DFT results

| compound | space group | case | functional | result | observed |
|---|---|---|---|---|---|
| Ti₄RuAu | P4/mmm | uniaxial strain ε = +1.2% along [001] | r2SCAN | lattice constant a 3.031 Å; lattice constant c 10.57 Å; density 8.371 g/cm³; mean distance to the nearest neighbour 2.740 Å; shortest distance from Ru to its first shell of neighbours 2.644 Å; longest distance from Ru to its first shell of neighbours 2.644 Å | - |
| C₆H₅ClN₂O₂ | Pc | at 2 GPa | rVV10 | lattice constant a 10.59 Å; lattice constant b 3.473 Å; lattice constant c 16.66 Å; density 1.879 g/cm³; mean distance to the nearest neighbour 1.202 Å; shortest distance from O to its first shell of neighbours 1.257 Å | C6H5ClN2O2 (Pc): a = 11.272, b = 3.802, c = 17.016 Å (single crystal, 293 K, single-crystal diffraction, on the paper's own axes) |
| WMoO₆ | P4/mmm | at 7.5 GPa | r2SCAN | lattice constant a 3.764 Å; lattice constant c 7.528 Å; density 5.849 g/cm³; mean distance to the nearest neighbour 1.880 Å; shortest distance from W to its first shell of neighbours 1.882 Å; longest distance from W to its first shell of neighbours 1.888 Å | - |
| sulfur dioxide (SO₂) | Aea2 | at 1.5 GPa | HSE06+D3 | lattice constant a 5.856 Å; lattice constant b 5.722 Å; lattice constant c 5.914 Å; density 2.147 g/cm³; mean distance to the nearest neighbour 1.423 Å; shortest distance from S to its first shell of neighbours 1.423 Å | SO2 (Aea2): a = 6.07, b = 5.94, c = 6.14 Å (143 K, diffraction, on the paper's own axes); SO2 (phase not stated) at ambient pressure: density 1.9 g/cm³ |
| CsCuAs | C2/m | (100)-plane biaxial strain: -1.5% | r2SCAN | lattice constant a 14.19 Å; lattice constant b 4.106 Å; lattice constant c 6.645 Å; density 4.874 g/cm³; strain normal to the (100) plane 1.153 % | - |
| KAgHgS₂ | P-1 | - | PBEsol | lattice constant a 4.154 Å; lattice constant b 7.743 Å; lattice constant c 8.833 Å; density 5.204 g/cm³; mean distance to the nearest neighbour 2.598 Å | - |
| CoCu₄In | F-43m | - | r2SCAN | lattice constant a 6.808 Å | - |
| Si2CGe | Pmc21 | -0.5% biaxial strain in the (100) plane | r2SCAN | lattice constant a 3.447 Å; lattice constant b 6.062 Å; lattice constant c 5.695 Å; density 3.930 g/cm³; mean distance to the nearest neighbour 2.031 Å; shortest distance from C to its first shell of neighbours 1.910 Å | - |
| SrMg4Ge3 | P4/mmm | - | r2SCAN | lattice constant a 4.533 Å; lattice constant c 8.765 Å; density 3.713 g/cm³; mean distance to the nearest neighbour 2.779 Å | - |
| Ge4SeTe3 | Pm | +1.6% uniaxial strain along [100] | r2SCAN+rVV10 | lattice constant a 4.383 Å; lattice constant b 4.094 Å; lattice constant c 12.01 Å; density 5.802 g/cm³; mean distance to the nearest neighbour 2.710 Å; shortest distance from Te to its first shell of neighbours 2.758 Å | - |
| Ba2Ir3Pt | R-3m | - | r2SCAN | lattice constant a 5.528 Å; lattice constant c 13.98 Å; density 14.10 g/cm³; mean distance to the nearest neighbour 2.935 Å | - |
| Cu2C3S3 | P-1 | at 6 GPa | r2SCAN | lattice constant a 3.668 Å; lattice constant b 7.803 Å; lattice constant c 8.122 Å; density 4.103 g/cm³; mean distance to the nearest neighbour 1.727 Å; shortest distance from S to its first shell of neighbours 1.727 Å | - |
| Pt₂Pd₃Si₄ | P3m1 | at 10 GPa | r2SCAN | lattice constant a 3.502 Å; lattice constant c 12.82 Å; density 10.02 g/cm³; mean distance to the nearest neighbour 2.362 Å; shortest distance from Si to its first shell of neighbours 2.306 Å; longest distance from Si to its first shell of neighbours 2.570 Å | - |
| Hf₆GeAs₂ | P-62m | 50% unlike-species pairs, P-62m ordering | r2SCAN | lattice constant a 7.214 Å; lattice constant c 3.809 Å; density 12.51 g/cm³; mean distance to the nearest neighbour 2.749 Å | - |
| RbGeBi | P6₃mc | - | r2SCAN | lattice constant a 4.314 Å; lattice constant c 13.53 Å; density 5.591 g/cm³; mean distance to the nearest neighbour 3.081 Å | - |
| Ge₃SeTe₂ | Pmmn | - | HSE06 | lattice constant a 4.148 Å; lattice constant b 12.42 Å; lattice constant c 6.024 Å; density 5.907 g/cm³; mean distance to the nearest neighbour 2.723 Å; shortest distance from Ge to its first shell of neighbours 2.516 Å | - |
| CdZn4Se4Te | R3m | -1% biaxial strain in the (0001) plane | HSE06 | lattice constant a 4.093 Å; lattice constant c 51.64 Å; density 5.436 g/cm³; mean distance to the nearest neighbour 2.505 Å; shortest distance from Se to its first shell of neighbours 2.466 Å; longest distance from Se to its first shell of neighbours 2.630 Å | - |
| PbGe₂F₆ | C2/m | - | r2SCAN | lattice constant a 9.965 Å; lattice constant b 6.815 Å; lattice constant c 4.516 Å; density 5.123 g/cm³; mean distance to the nearest neighbour 1.941 Å; β of the conventional cell 99.63 ° | - |
| Zr₈MnNi | C2/m | uniaxial strain ε = -0.75% along [010] | r2SCAN | lattice constant a 11.37 Å; lattice constant b 3.242 Å; lattice constant c 11.05 Å; density 6.877 g/cm³; mean distance to the nearest neighbour 2.753 Å; shortest distance from Mn to its first shell of neighbours 2.675 Å | - |
| Cu₇Sn₃ | C2/m | uniaxial strain ε = -1.5% along [001] | r2SCAN | lattice constant a 14.44 Å; lattice constant b 3.917 Å; lattice constant c 5.364 Å; density 8.959 g/cm³; mean distance to the nearest neighbour 2.650 Å; shortest distance from Sn to its first shell of neighbours 2.622 Å | - |
| AsOFCl₂ | P2₁/c | at 4 GPa | r2SCAN+D3(BJ) | lattice constant a 8.454 Å; lattice constant b 5.604 Å; lattice constant c 8.502 Å; density 3.313 g/cm³; mean distance to the nearest neighbour 1.823 Å; shortest distance from O to its first shell of neighbours 1.617 Å | - |
| ZrV₂C₂ | Immm | - | r2SCAN | lattice constant a 3.113 Å; lattice constant b 3.996 Å; lattice constant c 9.900 Å; density 5.854 g/cm³; mean distance to the nearest neighbour 2.072 Å | - |
| VSeS | Pm | spins ferromagnetic | rev-vdW-DF2 | lattice constant a 5.608 Å; lattice constant b 3.239 Å; lattice constant c 12.17 Å; density 4.943 g/cm³; mean distance to the nearest neighbour 2.380 Å; β of the conventional cell 100.1 ° | - |
| Pb₂Cd₂SnS₅ | I4mm | (110)-plane biaxial strain: +1% | HSE06 | lattice constant a 4.114 Å; lattice constant c 29.08 Å; density 6.198 g/cm³; mean distance to the nearest neighbour 2.664 Å; shortest distance from Sn to its first shell of neighbours 2.616 Å; longest distance from Sn to its first shell of neighbours 3.697 Å | - |